Computed values

With r2SCAN+rVV10, we obtain for the Ca2Sc2O5 (001) surface [Pnma] an ionization energy of 5.49 eV.
Calculations on LiTaO3 (lithium metatantalate) [Pnma] with DFT-HSE06 yield a volume of 10.3 Å³/atom. Experimentally, LiTaO3 (R3c) has a volume of 10.56 Å³/atom (diffraction).